Calculated properties

BaCaVO9P2 (space group P2_1/c, no. 14) by r2SCAN+U => volume 13 Å³/atom [measured: volume = 13.03 Å³/atom (diffraction)]